Calculated properties

rock-salt titanium(IV) carbide (Fm-3m); SevenNet-l3i5 (machine-learned potential) (remark: without LO-TO splitting); highest optical phonon frequency at Γ: 553 1/cm
rock-salt BaO (Fm-3m); LDA (remark: doubtful; without LO-TO splitting); highest optical phonon frequency at Γ: 110 1/cm [experiment: highest zone-centre phonon 146 cm⁻¹ (infrared TO mode)]
tetragonal Pd6GeSi5 (P4mm); SevenNet-l3i5 (machine-learned potential) (remark: without LO-TO splitting); highest optical phonon frequency at Γ: 364 1/cm
IrSb3 (Im-3), -2.4% uniaxial strain along [111], other dimensions held; SevenNet-0 (machine-learned potential) (remark: without LO-TO splitting); highest optical phonon frequency at Γ: 185 1/cm